How well do first-principles methods describe LaPt2B2C (I4/mmm)?

Lattice constant a
- expt.: 3.868 Å
- calculated, DFT-PBEsol: 3.853 Å
- calculated, DFT-PBE: 3.897 Å
- calculated, DFT-r2SCAN: 3.882 Å